DFT results

Within GLLB-SC, a 2D form of aluminum monoselenide (+1.5% uniaxial strain along the shortest lattice vector, other dimensions fixed) is found to have a theoretical band gap of 2.91 eV.
A 2D form of arsenic(III) iodide was studied in PW91, where its theoretical band gap equals 2.18 eV.
V3PdCu3Zn [#99] was studied in SCAN, where its theoretical band gap equals 0.00 eV.
Within PBE+D3(BJ), rock-salt cesium iodide (+1.5% equibiaxial strain in (001)) is found to have a theoretical band gap of 3.87 eV. Experimentally, unstrained CsI (Pm-3m) has a band gap of 6.4 eV.
Within hybrid DFT (HSE06), MgZnO2 [#156] is found to have a theoretical band gap of 3.41 eV. In experiments on MgZnO2 (alloy, P63mc), the band gap is 4.5 eV (film).
Within GW (G0W0 from PBE), anatase-type zirconium dioxide is found to have a theoretical band gap of 5.65 eV. Experiment gives ZrO2 (phase not stated) a band gap of 5.8 eV (gate oxide).
Within DFT-PBE, Pt5NiGe2Si2 [#8] (-3% (001) biaxial strain, out-of-plane dimension fixed) is found to have a theoretical band gap of 0.00 eV.
Within HSE06@PBE, InGa2N3 [#156] (-1.2% [1-100] uniaxial strain) is found to have a theoretical band gap of 1.50 eV.